AgAlZn2 in F-43m, no. 216
functional: DFT (PBE)
remark: without LO-TO splitting
ω_max(Γ): 182 cm^-1

Al6CuPt2 in I4/mmm, no. 139, (001) plane strained biaxially by +0.75%
functional: MACE-MPA-0 (machine-learned potential)
remark: without LO-TO splitting
ω_max(Γ): 291 cm^-1

B1 NZr
functional: r2SCAN meta-GGA
remark: without LO-TO splitting
ω_max(Γ): 488 cm^-1

In2AlAs2Sb in Imm2
functional: AM05
remark: without LO-TO splitting
ω_max(Γ): 331 cm^-1

CuO in P42/mmc, no. 131
functional: PET-MAD-S 1.6 (machine-learned potential)
remark: without LO-TO splitting
ω_max(Γ): 544 cm^-1
expt.: CuO (monoclinic (tenorite), C2/c): highest zone-centre phonon = 625 cm⁻¹ (powder, 300 K, Raman spectroscopy)

Hf2PtNiGe2 in P-4m2, +2% biaxial strain in the (001) plane
functional: PET-MAD-S 1.6 (machine-learned potential)
remark: without LO-TO splitting
ω_max(Γ): 231 cm^-1

ordered Sc0.5In0.5N in P3m1, no. 156, (0001) plane strained biaxially by -1%
functional: revPBE+D3(BJ)-ATM
remark: without LO-TO splitting
ω_max(Γ): 575 cm^-1

AgIn in C2/m, no. 12
functional: DFT (PBEsol)
remark: without LO-TO splitting
ω_max(Γ): 161 cm^-1

rhombohedral Bi2Se3 in R-3m, no. 166, (0001) plane strained biaxially by +1%
functional: PBE+D3(BJ)
remark: without LO-TO splitting
ω_max(Γ): 175 cm^-1
expt.: unstrained Bi2Se3 (R-3m): highest zone-centre phonon = 180 cm⁻¹ (bulk A1g(2) mode, cooled in He-flow cryostat, Raman scattering)

Cl3Cr, isolated sheet, strained +1% along both in-plane axes
functional: DFT (PBEsol)
remark: without LO-TO splitting
ω_max(Γ): 375 cm^-1

SnTi3 in Fm-3m, no. 225
functional: PET-OMat-S (machine-learned potential)
remark: without LO-TO splitting
ω_max(Γ): 243 cm^-1

Ti2SiGe in C2/m, +2.4% biaxial strain in the (001) plane, other dimensions held
functional: DFT (PBE)
remark: without LO-TO splitting
ω_max(Γ): 341 cm^-1